Simulation summary

Compound & Symmetry & System & Theory & Volume [Å³ per atom] & expt. \\
\hline
rock salt germanium selenide & Fm-3m, #225 & - & DFT (PBE) & 22.7 & GeSe (Pnma): volume = 22.91 Å³/atom (diffraction) \\
Na$_{2}$MnN$_{2}$ & P-3m1, #164 & - & DFT (PBEsol) & 13.4 & - \\
In4SbAs3 & P3m1 & - & DFT (PBEsol) & 29.8 & - \\
rutile-type ZrO2 & P42/mnm & +1.2% biaxial strain in the (001) plane & PET-MAD-S 1.6 (machine-learned potential) & 13.1 & unstrained ZrO2 (P21/c): volume = 11.70 Å³/atom (diffraction) \\
TaTiC$_{2}$ & P4/mmm, #123 & - & MACE-MPA-0 (machine-learned potential) & 10.7 & - \\
thiospinel CuTi$_{2}$S$_{4}$ & Fd-3m, #227 & +1% biaxial strain in the (001) plane & DFT (r2SCAN) & 17.9 & unstrained CuTi2S4 (Fd-3m): volume = 17.89 Å³/atom (293 K, diffraction) \\
Pb$_{2}$ZnSeTe$_{2}$ & P-3m1, #164 & - & PET-OMat-S (machine-learned potential) & 29.6 & - \\
cubic tin monophosphide & - & - & DFT (LDA) & 20.9 & - \\
PdCo$_{3}$Si$_{4}$ & Pm, #6 & - & revPBE & 12.8 & - \\
Li$_{3}$Mg & Fm-3m, #225 & - & DFT (PBE) & 20.3 & - \\
ordered Ta$_{0.5}$Nb$_{0.5}$N & P-6, #174 & - & DFT (PBE) & 11.5 & - \\
ordered Ge$_{0.25}$Si$_{0.75}$ & Pmm2, #25 & at 4 GPa & PET-OMAD-S (machine-learned potential) & 19.7 & - \\
B2 cobalt aluminide & - & -1% biaxial strain in the (001) plane & EAM (force field) & 13.1 & - \\
Ga$_{2}$AlP$_{2}$As & P3m1, #156 & - & PET-MAD-S 1.6 (machine-learned potential) & 21.2 & - \\
AgNiPdSn & P3m1, #156 & - & PET-OMat-S (machine-learned potential) & 17.4 & - \\
Ba$_{2}$Mn$_{3}$Ir & Ama2, #40 & - & DFT (PBE) & 24.1 & - \\
Sc4GeAlC2 & P-6m2 & -1.5% uniaxial strain along [0001] & PET-OMat-S (machine-learned potential) & 17.2 & - \\
Cu3Au-type InPt$_{3}$ & - & - & AM05 & 15.8 & volume = 15.86 Å³/atom (diffraction) \\
NbTi$_{3}$O$_{8}$ & Pmm2, #25 & -2.4% biaxial strain in the (010) plane & MACE-MPA-0 (machine-learned potential) & 17.7 & - \\
ordered IrNi$_{3}$Ge$_{0.5}$Si$_{1.5}$ & Pm, #6 & - & DFT (PBEsol) & 11.6 & - \\
LiNbO$_{2}$ (lithium niobite) & P6$_{3}$/mmc, #194 & - & DFT (PBEsol) & 9.4 & volume = 9.66 Å³/atom (diffraction) \\
ZrSn3C4 & Pm & at 3 GPa & PET-OMat-S (machine-learned potential) & 15.6 & - \\
Sc2Ni17C3 & R-3m & - & DFT (PBE) & 11.3 & - \\
hexagonal tungsten trioxide & P6/mmm, #191 & +3% uniaxial strain along [1-100] & PET-OMAD-S (machine-learned potential) & 15.4 & unstrained WO3 (P6/mmm): volume = 14.99 Å³/atom (diffraction) \\